Calculated properties

According to HSE06 hybrid DFT, orthorhombic Al4P3As in Amm2, no. 38 (using the Ga4P3As cell parameters) has a theoretical direct band gap of 2.134 eV. At the rVV10 level, monoclinic Ge2STe3 in Cm, no. 8 shows a volume of 33 A^3/atom. At the LAK level, tetragonal ScTiIrGa in P4mm, no. 99 shows a density of states within about 0.2 eV of the Fermi energy of 0.833 states/eV per atom and an average Fermi velocity of 2.470 10⁵ m/s. According to mTASK, orthorhombic SrAl2Te2Se2 in Pnc2, no. 30 has a hole eff. mass (directional harmonic avg.) of 0.456 m₀. According to optB88-vdW, tetragonal CaCu2SiO4 in I-42m, no. 121 (remark: doubtful) has a hole eff. mass (directional harmonic avg.) of 2.789 m₀. At the PET-MAD-S 1.6 (machine-learned potential) level, orthorhombic TiVCSi in Pmm2, no. 25 shows a formation energy from the elements of -0.3 eV per atom. At the HSE06 hybrid DFT level, monoclinic MgSnO3 in P21/m, no. 11 (uniaxial [010] strain of -2.4%) (remark: without LO-TO splitting) shows a highest-frequency Γ mode without LO–TO splitting of 736 cm-1. According to B3PW91, tetragonal CaCdSi2N4 in I-4, no. 82 has a theoretical electronic band gap of 3.8 eV. According to PET-OMat-S (machine-learned potential), tetragonal MgHg2MnTe4 in P-4m2, no. 115 (remark: not the ground state) has a C44 of 17.67 GPa, a Poisson's ratio (Hill) of 0.342, a polycrystalline longitudinal elastic wave velocity v_l of 2.969 km s⁻¹, a shear sound speed (polycrystalline) of 1.455 km s⁻¹ and an elastic Debye temperature θ_D of 148.9 K. According to r2SCAN meta-GGA, tetragonal IrRh3 in I4/mmm, no. 139 has a lattice parameter a of 3.808 Å, a length of lattice vector c of 7.623 Å, a D_calc of 15.05 g/cm^3 and a mean nearest-neighbor separation of 2.693 Å. According to HSE06 hybrid DFT, trigonal NaPbIrH6 in P3m1, no. 156 has a theoretical electronic band gap of 2.9 eV. At the rMS-RPBEl level, cubic La2InGa in Fm-3m, no. 225 shows a density of states within about 0.2 eV of the Fermi energy of 0.545 states/eV per atom and an average Fermi velocity of 3.911 10⁵ m/s. According to HSE06 hybrid DFT, monoclinic LaGaSe2 in P21, no. 4 (+2% (001) biaxial strain) has a theoretical direct band gap of 1.339 eV, a strain-induced change in total energy of 7.356 meV per atom and a mean in-plane stress σ_∥ (positive = tensile) of 2.280 GPa. At the DD-RSH-CAM level, trigonal CaSn2S3 in P-3m1, no. 164 shows a theoretical electronic band gap of 0.8 eV. According to HSE06 hybrid DFT, cubic V2MoFe in Fm-3m, no. 225 has a formation energy from the elements of 0.1 eV per atom. According to PBEsol+D4, wurtzite GaP in P63mc, no. 186 has a volume of 20 A^3/atom. As measured, GaP (F-43m) has a volume of 20.24 Å³/atom (diffraction). At the DFT-LDA level, monoclinic BaPtAs2O8 in C2/m, no. 12 shows a theoretical electronic band gap of 1.4 eV. According to r2SCAN meta-GGA, tetragonal Na2HgSe2 in I4/mmm, no. 139 has a lattice parameter a of 4.243 Å, a length of lattice vector c of 16.37 Å, a D_calc of 4.559 g/cm^3, a mean nearest-neighbor separation of 2.664 Å, a shortest center-to-vertex distance in the Na coordination polyhedron of 3.014 Å and a longest Na–neighbour distance in the first coordination sphere of 3.038 Å. At the TPSS level, cubic Ni3Sb in Pm-3m, no. 221 shows a density of states within about 0.2 eV of the Fermi energy of 0.883 states/eV per atom and an average Fermi velocity of 2.771 10⁵ m/s. According to HSE12s, orthorhombic V3Zn in Cmmm, no. 65 (remark: without LO-TO splitting) has a highest-frequency Γ mode without LO–TO splitting of 244 cm-1. At the r2SCAN meta-GGA level, monoclinic Sr5AsP7 in Cm, no. 8 shows a volume of 26 A^3/atom. At the SG4 level, tetragonal BaSO4 in I41/amd, no. 141 (remark: doubtful) shows a hole eff. mass (directional harmonic avg.) of 5.635 m₀. At the HSEsol+SOC level, trigonal InSnSb in P3m1, no. 156 (uniaxial [0001] strain of +1.5%) shows a density of states within about 0.2 eV of the Fermi energy of 0.299 states/eV per atom, an average Fermi velocity of 10.60 10⁵ m/s and a uniaxial stress (tension positive) of 0.556 GPa. At the BEEF-vdW level, Ca3GeO5 in P-43m shows a volume of 15 A^3/atom. At the DFT-LDA level, half-Heusler ZrRuTe shows a hole eff. mass (directional harmonic avg.) of 0.692 m₀. At the MS-PBEl level, WMo2 in Cmcm shows a theoretical electronic band gap of 0.0 eV. At the HSE06 hybrid DFT level, monoclinic CsKIn2O2 in Cm, no. 8 (+1.2% [001]/[010] shear strain) (remark: without LO-TO splitting) shows a highest-frequency Γ mode without LO–TO splitting of 397 cm-1. According to DFT (PBEsol), hexagonal Sr2Ag3AuAl6 in P-6m2, no. 187 has a compression modulus of 80 GPa. At the DFT (PBEsol) level, trigonal KPS2 in P-3m1, no. 164 shows a hole eff. mass (directional harmonic avg.) of 0.741 m₀, a G_H of 33.64 GPa, a Hill Young's modulus E_H of 83.16 GPa, a C11 of 101.9 GPa and a C12 of 26.17 GPa. At the PET-OMAD-S+D3(BJ) (machine-learned potential) level, monoclinic In4SeS3 in Cm, no. 8 (remark: without LO-TO splitting) shows a highest-frequency Γ mode without LO–TO splitting of 309 cm-1. At the MACE-MPA-0+D3(BJ) (machine-learned potential) level, GaCl2I in P-1 (at 2 GPa) shows a volume of 28 A^3/atom. According to r2SCAN meta-GGA, rhombohedral ScSbFe2O6 in R3, no. 146 (remark: not the ground state; without LO-TO splitting) has a highest-frequency Γ mode without LO–TO splitting of 645 cm-1.